Computed values

LDA predicts that GeSi3 (space group P-6m2, no. 187) ((0001) biaxial strain, ε = -2%) has a calculated band gap Eg of 0.22 eV. HSE06 gives NaBaSeF (space group P4/nmm, no. 129) (cell parameters taken from NaBaTeF) a calculated band gap Eg of 3.17 eV. HSE06 predicts that Cu3Ti (space group Fm-3m, no. 225) has a calculated band gap Eg of 0.00 eV. HSE06 predicts that CsRbCl2 (space group P4/mmm, no. 123) has a calculated band gap Eg of 6.46 eV. LDA predicts that TiSi2-type TiGe2 (uniaxial [001] strain of -1.5%) has a calculated band gap Eg of 0.00 eV. Experimentally, unstrained TiGe2 (Fddd) has a band gap of 0 eV (metallic, no gap). HSE06 predicts that Ca2SnGeSe4 (space group P2/m, no. 10) ((001) plane strained biaxially by -2.25%, remaining dimensions unchanged) has a calculated band gap Eg of 1.50 eV. mBJ gives ScIn2N3 (space group Cmc21, no. 36) a calculated band gap Eg of 1.85 eV. HSE06 predicts that Ti5In (space group P-62m) (+0.5% biaxial strain in the (0001) plane) has a calculated band gap Eg of 0.00 eV. HSE06 gives ZrPtPdIn (space group F-43m) a calculated band gap Eg of 0.00 eV. HISS gives Cd4SSe3 (space group R3m, no. 160) ((0001) biaxial strain, ε = +2%) a calculated band gap Eg of 1.91 eV. HISS predicts that HfTaTi2N4 (space group Cmmm) (on the lattice of HfZrTi2N4) has a calculated band gap Eg of 0.00 eV. GFN1-xTB (tight binding) gives 2H-WS2 (remark: doubtful: it relaxed to a cell whose proportions differ from the given one's by over 8%) a calculated band gap Eg of 1.85 eV. Experimentally, it has a band gap of 1.35 eV (indirect). PBEsol gives ZnCN2 (space group I-42d, no. 122) (uniaxial [110] strain of -1.5%) a calculated band gap Eg of 3.49 eV. In experiments on unstrained ZnCN2 (I-42d), the band gap is 4.32 eV (indirect gap). PBEsol0+SOC predicts that BaSrS2O8 (space group R-3) has a calculated band gap Eg of 8.67 eV. GW (G0W0 from LDA) predicts that ZnO (space group F-43m) has a calculated band gap Eg of 2.27 eV. In experiments on it, the band gap is 3.27 eV (zinc blende). WC predicts that Sc2MgZn (space group P4/mmm, no. 123) (cell parameters taken from Sc2AgZn) has a calculated band gap Eg of 0.00 eV. HSE06 gives YScO2 (space group R-3m, no. 166) (at 12 GPa) a calculated band gap Eg of 0.00 eV. PBEsol predicts that Rh6SnSb (space group Fm-3m, no. 225) has a calculated band gap Eg of 0.00 eV. r2SCAN+D3(BJ)-ATM gives cubic BaZrO3 a calculated band gap Eg of 3.75 eV. As measured, BaZrO3 (Pm-3m) has a band gap of 5.3 eV (cubic perovskite). GW (G0W0 from r2SCAN) predicts that Ba4RhAsBrCl (space group P2/m, no. 10) has a calculated band gap Eg of 1.58 eV. PBEsol predicts that Cu2SiSe3 (space group Imm2, no. 44) (at 0.5 GPa) has a calculated band gap Eg of 0.00 eV. LDA gives Sn2CSi (space group P-6m2, no. 187) a calculated band gap Eg of 0.00 eV. vdW-DF3-opt1 predicts that MgZn3O4 (space group Pm) has a calculated band gap Eg of 1.29 eV. In the lab, MgZn3O4 (alloy, P63mc) shows a band gap of 3.83 eV (film, optical absorption). HSE06 gives zincblende BeS (space group F-43m, no. 216) (uniaxial [110] strain of +1%) a calculated band gap Eg of 4.09 eV. Experimentally, unstrained BeS (F-43m) has a band gap of 5.5 eV. PBEsol gives ZrMoSi (space group Fmmm, no. 69) a calculated band gap Eg of 0.00 eV. LDA predicts that InAl (space group Pmmn) has a calculated band gap Eg of 0.00 eV. WC gives BaRh2Ge2 (space group I4/mmm, no. 139) a calculated band gap Eg of 0.00 eV. sX-LDA predicts that Ga2Si2O7 (space group C2/m, no. 12) has a calculated band gap Eg of 5.53 eV. HISS predicts that Nb2Ag (space group I4/mcm, no. 140) has a calculated band gap Eg of 0.00 eV. HSEsol+SOC predicts that LaNiSb (space group P63/mmc) has a calculated band gap Eg of 0.00 eV. HSE06 predicts that Ti2VSi3 (space group Amm2, no. 38) (at 8 GPa) has a calculated band gap Eg of 0.00 eV. HSE06 gives BaAg4La (space group F-43m, no. 216) a calculated band gap Eg of 0.00 eV.